First-principles data

Compound & Space group & System & Method & Remark & Result & experiment \\
\hline
tetragonal LaBi2O4Cl & P4/mmm & with the lattice vectors of YBi2O4Cl & PBEsol & - & theoretical Eg 1.25 eV & unstrained LaBi2O4Cl (P21/c): band gap 2.79 eV (powder, optical absorption edge) \\
rhombohedral Ba2NH & R-3m & - & PET-OMAD-S (machine-learned potential) & - & volume 23.2 Å³/atom & volume 23.97 Å³/atom (293 K, diffraction) \\
hexagonal ordered WGe0.5Si0.5 & P-6m2 & - & r²SCAN & - & intrinsic resistivity at 300 K 15.1 μΩ·cm & - \\
tetragonal ordered W0.25Mo0.75 & P4/mmm & - & PBEsol & doubtful & density of electronic states g(E) within roughly 0.2 eV on either side of the Fermi level 0.515 states/eV per atom & - \\
rhombohedral BaHgO2 & R-3m & -1% (0001) biaxial strain & GW (G0W0@PBE) & - & theoretical smallest valence-to-conduction band gap at the same k-point 4.463 eV & - \\
tetragonal BaO2 & - & +1.2% (001) biaxial strain & PBEsol & doubtful & shortest bond length from Ba to its first coordination sphere 2.617 Å & - \\
Heusler TiRu2Al & Fm-3m & with the lattice vectors of WRu2Al & PBE+SOC & - & density of electronic states g(E) within roughly 0.2 eV on either side of the Fermi level 0.887 states/eV per atom; average electron speed at the Fermi level 3.250 10⁵ m/s & - \\
CdSc2Se4 & I-4 & - & PET-OMAD-S (machine-learned potential) & - & Hill shear modulus 7.77 GPa; aggregate Young's modulus Y (VRH) 20.89 GPa; stiffness matrix element C11 28.37 GPa; stiffness matrix element C12 17.93 GPa; stiffness matrix element C13 19.49 GPa; stiffness matrix element C33 30.10 GPa & - \\
BiScAl2N4 & R-3m & - & PET-OMAD-S (machine-learned potential) & - & bulk modulus B 203 GPa & - \\
rhombohedral ordered In0.5Al0.5N & R-3m & - & PBEsol & - & cell length a 3.076 Å; unit-cell edge length c 15.27 Å; density 6.762 g cm⁻³; mean NN distance 2.139 Å & - \\
B2 ScPt & Pm-3m & - & PBEsol & - & density of electronic states g(E) within roughly 0.2 eV on either side of the Fermi level 0.593 states/eV per atom; average electron speed at the Fermi level 7.587 10⁵ m/s; Hill shear modulus 44.70 GPa; aggregate Young's modulus Y (VRH) 122.0 GPa; stiffness matrix element C11 190.4 GPa; stiffness matrix element C12 131.0 GPa & - \\
tetragonal B3N2As & I-4m2 & - & PBEsol & - & ΔEf -0.33 eV per atom & - \\